Cs2LiNd(BO3)2 (Pbcm): calculated and measured properties

Volume. Calculations give 15.52 Å³/atom with r2SCAN meta-GGA. Measurements give 15.47 Å³/atom (296 K, diffraction).